* MnCo₃ [Pmmm, #47], (110) surface, 8.1 Å film: PBE calculated band gap 0.00 eV
* BN [F-43m], (110) surface, 5.1 Å film: PBE calculated band gap 2.53 eV; vs experiment: bulk BN (cubic, F-43m): band gap = 6.36 eV (indirect)
* Al2In3GaSe6, sheet: PBE0@PBE calculated band gap 3.33 eV
* B₂NP [R3m, #160], (112̄0) surface, 8.7 Å film: vdW-DF calculated band gap 0.45 eV
* HfO₂ [Pbca, #61], (001) surface, 5.1 Å film: PBEsol calculated band gap 2.73 eV; vs experiment: bulk HfO2 (phase not stated): band gap = 6.0 eV
* Li₂SbNbO₆ [R3̄, #148]: HSE06@PBE calculated band gap 4.44 eV
* insoluble anhydrite (CaSO₄): LDA calculated band gap 6.01 eV
* ZnGeN2 [R3m]: HSE06+D3(BJ) calculated band gap 0.27 eV; vs experiment: ZnGeN2 (Pna21): band gap = 3.2 eV
* CuPt-ordered AlGaAs₂ [R3m, #160], (112̄0) surface, 10.0 Å film: PBEsol calculated band gap 0.69 eV
* zinc-blende CdTe [F4̄3m, #216], (110) surface, 6.8 Å film: HSE06@PBE calculated band gap 2.22 eV; vs experiment: bulk CdTe (sphalerite, F-43m): band gap = 1.5 eV (at Γ)
* diamond-cubic Ge [Fd-3m], (111) surface, 13.1 Å film, hydrogen-capped: PBEsol calculated band gap 0.34 eV
* In3PAsSb [Imm2], (100) surface, 11.1 Å film: RPBE calculated band gap 0.49 eV
* rhombohedral BiAlO3 [R3c]: PBE calculated band gap 2.90 eV
* Mg₃ZnS₄ [P4/mmm, #123], (110) surface, 12.7 Å film: HSE06@PBE calculated band gap 2.36 eV
* BaPbS₂ [R3̄m, #166], (112̄0) surface, 6.5 Å film: HSE06@PBE calculated band gap 1.24 eV
* defect stannite ZnIn₂Se₄ [I4̄2m, #121], (101) surface, 5.2 Å film: PBE+D3 calculated band gap 1.38 eV; vs experiment: ZnIn2Se4 (I-42m): band gap = 1.82 eV (film, 293 K, optical absorption)